* GeSiO$_3$ (space group Pm$\bar{3}$m), using the GeTiO$_3$ cell parameters: mBJ strong-absorption edge at α = 10 × 10⁴ cm⁻¹ 3.860 eV, power reflection coefficient at 589 nm 17.74 %, index of refraction at 589 nm 2.455, extinction coefficient at 589 nm 0.000, index of refraction at 193 nm 1.935, extinction coefficient at 193 nm 1.883
* Al$_5$Ni$_2$RhCo$_2$ (space group P4mm): r²SCAN (remark: doubtful) electronic DOS in a window of about ±0.2 eV centered on the Fermi energy 0.314 states/eV per atom, near-E$_F$ spin polarization 18.07 %, maximum spin magnetic moment on a single atom 0.852 μB
* orthorhombic silicon disulfide (space group Ibam): rev-vdW-DF2 (remark: doubtful: it relaxed to a cell whose proportions differ from the given one's by over 8%) strong-absorption edge at α = 10 × 10⁴ cm⁻¹ 3.903 eV, power reflection coefficient at 589 nm 16.99 %, index of refraction at 589 nm 2.403, extinction coefficient at 589 nm 0.000, index of refraction at 193 nm 3.000, extinction coefficient at 193 nm 1.485
* SnTi$_2$HfS$_8$ (space group P3m1), P = 2 GPa: HSE06+D3 average electron effective mass 0.86 m_e
* AuUSb$_2$ (space group P4/nmm), +3% biaxial strain in (001), no Poisson relaxation: PBEsol (remark: doubtful: the result may have an error that comes from the set-up or the analysis) maximum spin magnetic moment on a single atom 2.275 μB
* hexagonal zinc selenide, uniaxial [1$\bar{1}$00] strain of -2.25%, laterally clamped: GLLB-SC average electron effective mass 0.12 m_e [measured: unstrained ZnSe (phase not stated): electron mass = 0.17 m_e (300 K, zincblende and wurtzite not distinguished)]
* AgYHfMg (space group P4mm): optB88-vdW electronic DOS in a window of about ±0.2 eV centered on the Fermi energy 1.062 states/eV per atom, mean Fermi speed 2.645 10⁵ m/s
* Cu8Ga (space group I4/mmm): r2SCAN+rVV10 average volume per atom 11.6 Å³/atom
* ordered GaTe$_{0.375}$Se$_{0.625}$ (space group P3m1), (0001) biaxial strain, ε = +4.5%: PET-MAD-S 1.6+D3(BJ) (machine-learned potential) average volume per atom 28.3 Å³/atom
* lead(II) oxide (space group P4/nmm): rev-vdW-DF2 average electron effective mass 0.27 m_e
* epsilon-iron: r²SCAN electronic DOS in a window of about ±0.2 eV centered on the Fermi energy 1.163 states/eV per atom, mean Fermi speed 3.712 10⁵ m/s, Hill-averaged shear modulus G$_H$ 198.0 GPa, isotropic Young's modulus in the Voigt–Reuss–Hill (VRH) scheme 492.6 GPa, elastic constant C$_{11}$ 588.3 GPa, elastic constant C$_{12}$ 195.3 GPa [measured: Fe (Im-3m): shear modulus = 81.6 GPa (293 K), Young's modulus = 211.4 GPa (293 K, soft iron)]
* Pt$_2$Co$_7$Y$_3$ (space group R$\bar{3}$m): PBEsol+DMFT largest persistent d-electron local moment in the paramagnet 0.539 μB, maximum equal-time d-shell moment 1.544 μB, quasi-particle mass in units of the bare band mass 1.849
* BiGeSbTe4, atomically thin sheet, +3.6% biaxial strain in its plane: HSE06 calculated E$_g$ (direct) 0.577 eV, E(ε) − E(0) 17.70 meV atom⁻¹, mean in-plane stress (σ$_{xx}$ + σ$_{yy}$)/2 (negative in compression) 3.296 N/m
* alpha-CrSr$_2$O$_4$ (space group I4/mmm): PET-OMat-S (machine-learned potential) average volume per atom 13.5 Å³/atom [measured: CrSr2O4 (Pna21): volume = 14.80 Å³/atom (diffraction)]
* GaTlLi$_2$Se$_4$ (space group Fmm2): PBEsol configurational energy (I$\bar{4}$ ordering taken as zero) 8.126 meV atom⁻¹
* AlBa$_2$SiP (space group P2$_1$/m): PET-OMat-S (machine-learned potential) average volume per atom 33.0 Å³/atom
* Pb3Cl4Br2 (space group P-3m1): r2SCAN+rVV10 calculated E$_g$ (direct) 3.551 eV
* CuCo$_2$Hf$_4$ (space group R$\bar{3}$m), uniaxial strain ε = +2.4% along [0001]: r²SCAN mean lateral strain ε$_{lat}$ -0.845 %
* VSr$_2$S$_4$ (space group I4/mmm): r²SCAN ρ 3.695 g/cm3, mean nearest-neighbour (NN) spacing 2.534 angstrom, a-axis length 4.538 angstrom, c-axis lattice parameter 15.47 angstrom, first-shell ⟨d⟩ at the S site 2.356 angstrom
* ZrTi4Ir (space group C2/m): CHGNet 0.3.0 (machine-learned potential) average volume per atom 17.5 Å³/atom
* Li$_2$RbBrCl$_2$ (space group Immm): HSE06 average volume per atom 24.8 Å³/atom
* AgCu$_7$ (space group Fm$\bar{3}$m): HSE06 (remark: without LO-TO splitting) highest Γ-point phonon frequency 242 cm⁻¹
* Al$_2$La$_2$SrGe$_4$ (space group P1), P1 ordering: r²SCAN formation energy -0.67 eV per atom
* Ga$_2$Pt$_4$TaSc (space group P$\bar{6}$m2), P = 6 GPa: PET-OMat-S (machine-learned potential) average volume per atom 16.5 Å³/atom